Task: estimate the r²SCAN result for AlZrSiN (P63mc) (on the lattice of AlTiSiN).
Answer: phonon-limited basal-plane resistivity at 300 K 36.88 μΩ-cm, phonon-limited resistivity along the c axis at 300 K 106.7 μΩ-cm, electron-phonon coupling strength λ 0.905 and electron mean free path (EMFP) at 300 K 2.657 nm

Q: What does r²SCAN give for In6GaAlP8 (R3m)?
A: The atomic volume is 24 Å3/atom.

Task: estimate the LDA+U+SOC result for GdIr (P63/mmc).
Answer: electronic DOS in a window of about ±0.2 eV centered on the Fermi energy 0.712 states/eV per atom, max. atomic spin moment m_s 6.882 μ_B and magnitude of the largest atomic orbital magnetic moment 0.031 μ_B

Task: estimate the SCAN result for Cs4TlF5 (I4).
Answer: calculated band gap E_g 5.0 eV

Q: What does PBEsol give for Hf3NbAl2 (C2/m)?
A: The atomic volume is 19 Å3/atom.

Task: estimate the r2SCAN+SOC result for LuFeNO (P4/mmm).
Answer: magnetization M 1.0 Bohr magnetons per atom

Task: estimate the HSE06 result for Cs2SrZnBi2 (P-4m2) (remark: without LO-TO splitting).
Answer: highest-frequency Γ mode without LO–TO splitting 145 1/cm

Q: What does BEEF-vdW give for LuCd2 (P6/mmm)?
A: The electronic DOS in a window of about ±0.2 eV centered on the Fermi energy is 0.633 states/eV per atom and the Fermi velocity averaged over the Fermi surface is 6.424 10⁵ m/s.

Q: What does PBEsol give for YZnCuSi2 (I-4m2)?
A: The atomic volume is 16 Å3/atom.

Q: What does SCAN+rVV10 give for NaIrS2 (R-3m)?
A: The atomic volume is 17 Å3/atom.

Task: estimate the PBEsol+DMFT result for Rb2PdS2 (Immm) (uniaxial strain ∥ [100]: +0.5%).
Answer: largest long-lived d-shell local moment in the paramagnetic state 0.014 μ_B and maximum instantaneous local moment of a d shell 0.788 μ_B

Q: What does DD-r2SCANH give for In3AlP2As2 (Amm2) (uniaxial strain ∥ [001]: +0.5%)?
A: The calculated minimum vertical band gap is 1.470 eV.

Q: What does PBEsol give for B2 PdCu (Pm-3m) (-1.5% (111) biaxial strain)?
A: The softest optical mode frequency at q = 0 (negative if unstable) is 215.6 1/cm.

Q: What does r²SCAN give for Al5As3Sb2 (R3m)?
A: The calculated minimum vertical band gap is 1.081 eV.

Q: What does HSE06 give for RbKSe6 (C2/m)?
A: The calculated band gap E_g is 0.0 eV.

Q: What does r2SCANh give for silver nitrate (AgNO3) (R-3c) (+4.5% [0001]/[11-20] shear strain)?
A: The calculated minimum vertical band gap is 3.041 eV.

Q: What does r²SCAN give for CdHg3ZnS5 (R3m) (under 0.5 GPa)?
A: The volume change is -0.798 %.

Q: What does PBEsol give for SrCaPb2O6 (Pmc21) (keeping the SrCaTi2O6 lattice) (remark: without LO-TO splitting)?
A: The highest-frequency Γ mode without LO–TO splitting is 791 1/cm.

In the lab, Al2O3 (R-3c) shows a band gap of 9.57 eV (at an unstated temperature, by vacuum ultraviolet spectroscopy).
Task: estimate the LDA result for aluminum oxide (Al2O3) (R-3).
Answer: calculated minimum vertical band gap 5.992 eV

Task: estimate the rVV10 result for HfVPtS6 (P3m1).
Answer: calculated band gap E_g 0.0 eV

Task: estimate the PBEsol result for NiAs-type SnCu (+1% (0001) biaxial strain).
Answer: softest optical mode frequency at q = 0 (negative if unstable) 111.3 1/cm

Q: What does HSE06 give for In2GaAl3As6 (P31m)?
A: The calculated minimum vertical band gap is 1.560 eV.

Q: What does Stillinger-Weber (force field) give for Cd7HgS8 (P3m1)?
A: The B_0 is 62 GPa.

Q: What does rVV10 give for SnIn4Se7 (P-3m1)?
A: The B_0 is 40 GPa.